Benchmark for BaCo2As2 (I4/mmm)

Lattice constant a. Experiment gives 3.954 Å (ThCr2Si2-type body-centered tetragonal, 300 K, powder XRD) and 3.952 Å (single crystal, 295 K, single-crystal X-ray diffraction). Calculations give 3.821 Å with DFT-PBEsol.

Band gap. Measurements give 0 eV (a metal, no gap). Calculations give 0.00 eV with PW91, 0.00 eV with LDA (VWN), 0.00 eV with LAK, 0.00 eV with DFT (LDA), 0.00 eV with WC, 0.00 eV with DFT-PBEsol, 0.00 eV with r²SCAN+rVV10, 0.00 eV with DFT-r2SCAN and 0.00 eV with DFT-PBE.

Lattice constant c. Measurements give 12.646 Å (single crystal, 295 K, single-crystal X-ray diffraction). Calculations give 12.77 Å with DFT-PBEsol.